{"compound": "Br4I2K2Te", "space_group": "I4/m", "system": "+3% equibiaxial strain in (001), other strain components zero", "method": "r2SCAN", "E_strain [meV atom⁻¹]": 3.924, "avg. in-plane stress (+ = tension) [GPa]": 0.499}
{"compound": "Br2SSr2", "space_group": "R-3m", "method": "rVV10", "remark": "without LO-TO splitting", "ω_max(Γ) [1/cm]": 225}
{"compound": "Be2CdTe4Zn", "space_group": "P3m1", "method": "PBEsol+U", "ε(0)": 9.9}
{"compound": "TiW", "space_group": "P21/m", "method": "PBEsol", "electrical resistivity at 300 K [μΩ·cm]": 21.8}
{"compound": "AuGaSSe", "space_group": "I212121", "method": "HSE06", "computed direct gap E_g,dir [eV]": 0.766, "directionally averaged hole effective mass (harmonic mean) [mₑ]": 0.273}
{"compound": "In2LaRh", "space_group": "Cmcm", "method": "PBEsol", "length of lattice vector a [Å]": 4.493, "b lattice parameter [Å]": 10.05, "c [Å]": 7.959, "density ρ [g/cm^3]": 8.712, "mean nearest-neighbour distance [Å]": 2.739, "measured": "a = 4.482, b = 10.257, c = 7.951 Å (diffraction, on the paper's own axes)"}
{"compound": "AgAsCaO4", "space_group": "I-4", "method": "AFQMC", "atomisation energy per atom [eV atom⁻¹]": 4.451}
{"compound": "AgTi2V", "space_group": "P42/mmc", "method": "OFR2", "formation energy per atom [eV atom⁻¹]": 0.10}
{"compound": "3C-silicon carbide", "system": "-0.5% biaxial strain parallel to (111)", "method": "EDIP (force field)", "softest optical mode frequency at q = 0 (negative if unstable) [1/cm]": 1094}
{"compound": "AlNbO6Pb2", "space_group": "P4/mmm", "method": "PBEsol", "remark": "without LO-TO splitting", "ω_max(Γ) [1/cm]": 716}
{"compound": "B4P2AsSb", "space_group": "P-4m2", "system": "-1.5% uniaxial strain along [001]", "method": "r2SCAN", "average volume per atom [Å³ per atom]": 13.5}
{"compound": "Ta2Nb2Pt", "space_group": "Cm", "method": "HSE06", "N(E) within ~0.4 eV of E_F [states/eV per atom]": 0.636, "Hill shear modulus [GPa]": 77.11, "Hill Young's modulus E_H [GPa]": 206.6, "maximum zone-centre phonon frequency ω_max of the modelled cell [1/cm]": 228.6, "mixing energy relative to Nb4Pt and Ta4Pt in the C2/m structure [meV atom⁻¹]": -1.613, "Poisson's ratio (Voigt–Reuss–Hill average)": 0.339}